Simulation summary

* NbTc3 (P6_3/mmc): r2SCAN meta-GGA calculated band gap 0.00 eV
* BO4P (P2/c): r2SCAN meta-GGA volume 9.8 Å³/atom; vs lab value: BO4P (P3121): volume = 9.48 Å³/atom (diffraction)